Relaxed structures from a DFT study of γ-InSe (R3m) with Cd on 3.12% of the In sites (5.3×10²⁰ cm⁻³); bulk layered crystal, periodic array of neutral dopants, site beside 3 Se and 1 In (in its layer's lower half, along z), at the undoped r2SCAN+rVV10 lattice

They can include metastable forms, forms that only their symmetry keeps from distorting, and reference structures, such as a clean host or a free molecule. Many lattices were held, and may come from another functional.

A doped cell (1 Cd, 31 In and 32 Se atoms), relaxed in r2SCAN+rVV10 on the undoped crystal's lattice:
64
Lattice="-8.0384 4.641 8.4174 -8.0384 -4.641 -8.4174 0 -9.2819 8.4174" pbc="T T T"
In -8.038 -4.641 -5.662
Se -8.041 -11.6 -1.293
Se -10.062 -8.114 -1.287
Se -6.032 -8.12 -1.293
Se -12.058 -4.657 -1.287
Se -8.044 -4.644 -1.273
Se -4.019 -4.639 -1.293
Se -14.067 -1.164 -1.293
Se -10.048 -1.164 -1.293
Se -6.027 -1.161 -1.293
Se -2.012 -1.161 -1.293
In -10.042 -10.423 -0.016
In -8.052 -6.976 -0.016
In -14.048 -3.485 -0.016
In -10.067 -3.485 -0.016
In -6.03 -3.482 -0.025
In -12.058 -6.961 0.095
In -10.041 -10.411 2.78
In -6.03 -10.441 2.763
Cd -12.058 -6.961 2.847
In -8.062 -6.983 2.78
In -4.019 -6.962 2.755
In -14.036 -3.49 2.78
In -10.079 -3.49 2.78
In -6.032 -3.483 2.765
In -2.006 -3.483 2.765
In -12.058 -0.001 2.763
In -8.039 0 2.755
In -4.019 0.004 2.765
Se -8.032 -11.613 4.024
Se -6.016 -8.121 4.024
Se -8.039 -4.641 4.02
Se -4.019 -4.641 4.028
Se -6.029 -1.16 4.028
Se -2.009 -1.16 4.028
Se -14.074 -1.15 4.024
Se -10.041 -1.15 4.024
Se -10.007 -8.145 4.07
Se -12.058 -4.593 4.07
Se -12.058 -6.961 7.121
Se -8.036 -6.959 7.125
Se -4.019 -6.955 7.145
Se -10.045 -3.48 7.125
Se -6.015 -3.473 7.131
Se -8.032 -0.003 7.145
In -12.058 -9.282 8.387
In -8.04 -9.281 8.384
In -4.019 -9.28 8.392
In -14.067 -5.801 8.387
In -10.048 -5.801 8.387
In -6.035 -5.782 8.401
In -12.058 -2.322 8.384
In -8.025 -2.335 8.401
In -10.046 1.159 8.392
In -10.047 -5.8 11.18
In -6.036 -5.77 11.197
In -8.015 -2.342 11.197
Se -12.058 -6.961 12.442
Se -8.044 -6.972 12.442
Se -4.019 -6.961 12.438
Se -10.06 -3.48 12.442
Se -8.038 0 12.438
Se -6.07 -3.504 12.487
In -8.037 -4.64 16.801

A doped cell (1 Cd, 31 In and 32 Se atoms), relaxed in r2SCAN+rVV10 on the undoped crystal's lattice:
64
Lattice="-8.0384 4.641 8.4174 -8.0384 -4.641 -8.4174 0 -9.2819 8.4174" pbc="T T T"
In -8.039 -4.643 -5.76
Se -8.037 -11.564 -1.326
Se -10.055 -8.112 -1.29
Se -6.019 -8.11 -1.289
Se -12.05 -4.655 -1.287
Se -4.023 -4.654 -1.29
Se -8.037 -4.643 -1.293
Se -14.03 -1.185 -1.327
Se -10.03 -1.162 -1.293
Se -6.04 -1.161 -1.29
Se -2.043 -1.182 -1.326
In -8.037 -6.965 -0.031
In -14.054 -3.451 -0.038
In -10.047 -3.481 -0.03
In -6.026 -3.482 -0.032
In -2.018 -3.45 -0.042
In -12.076 -0.026 -0.05
In -3.994 -0.024 -0.044
In -12.073 -0.013 2.746
In -10.033 -10.449 2.75
In -6.047 -10.449 2.752
In -12.06 -6.963 2.774
In -8.039 -6.963 2.762
In -4.02 -6.964 2.773
In -14.065 -3.463 2.758
In -10.051 -3.481 2.763
In -6.027 -3.481 2.761
In -2.013 -3.464 2.754
In -8.039 -0.001 2.771
In -4.009 -0.014 2.751
Se -8.04 -11.615 4.025
Se -10.047 -8.126 4.029
Se -6.031 -8.126 4.03
Se -12.06 -4.639 4.032
Se -8.039 -4.641 4.028
Se -4.018 -4.639 4.03
Se -14.077 -1.153 4.028
Se -10.053 -1.16 4.028
Se -6.027 -1.161 4.03
Se -2.001 -1.155 4.027
Se -12.053 -6.961 7.144
Se -8.036 -6.959 7.142
Se -4.021 -6.961 7.144
Se -10.043 -3.483 7.144
Se -6.031 -3.483 7.145
Se -8.035 -0.002 7.149
In -8.036 -9.285 8.4
In -14.097 -5.81 8.373
In -10.049 -5.805 8.409
In -6.024 -5.805 8.41
In -1.976 -5.811 8.372
In -12.057 -2.319 8.401
In -8.037 -2.316 8.411
In -4.016 -2.322 8.402
In -10.052 -5.803 11.199
In -6.029 -5.802 11.2
In -8.039 -2.321 11.201
Se -12.071 -6.97 12.434
Se -4.009 -6.969 12.434
Se -8.039 0.011 12.44
Se -8.04 -6.964 12.464
Se -10.05 -3.482 12.466
Se -6.028 -3.482 12.466
Cd -8.035 -4.644 16.742
